First-principles data

YGa2 (P6/mmm), -1.5% uniaxial strain along [0001]; PBEsol; volume: 20.0 Å³/atom [experimental value: unstrained YGa2 (P6/mmm): volume 21.05 Å³/atom (diffraction)]